According to r2SCAN, AgSnGaF₆ (P312, no. 149) (-3% biaxial strain in the (11-20) plane, other dimensions held) (remark: without LO-TO splitting) has a top zone-centre optical mode of 537 cm^-1.

According to PET-MAD-S 1.6 (machine-learned potential), Ru2Al3 (I4/mmm) (+3.38% shear strain between [100] and [001]) (remark: without LO-TO splitting) has a top zone-centre optical mode of 412 cm^-1.

According to LDA, Zn₃S₂Te (Imm2, no. 44) (remark: without LO-TO splitting) has a top zone-centre optical mode of 331 cm^-1.

According to PET-OMat-S (machine-learned potential), silver gallium telluride (R3m, no. 160) (on the lattice of AgInTe2) (remark: without LO-TO splitting) has a top zone-centre optical mode of 182 cm^-1.

At the SevenNet-l3i5 (machine-learned potential) level, Ta₄Zr₂C₃ (P31m, no. 157) (remark: without LO-TO splitting) shows a top zone-centre optical mode of 632 cm^-1.

In experiments on KZnF3 (Pm-3m), the highest zone-centre phonon is 408 cm⁻¹ (at room temperature, by infrared reflectivity, on a single crystal). According to PBEsol, cubic potassium zinc fluoride (at 5 GPa) (remark: without LO-TO splitting) has a top zone-centre optical mode of 474 cm^-1.

At the PET-OMat-S (machine-learned potential) level, CsAcSeTe (R3m, no. 160) (-2.4% uniaxial strain along [0001]) (remark: without LO-TO splitting) shows a top zone-centre optical mode of 123 cm^-1.

According to r2SCAN, Sc₄AlGa₃ (Cm, no. 8) (at 5 GPa) (remark: without LO-TO splitting) has a top zone-centre optical mode of 366 cm^-1.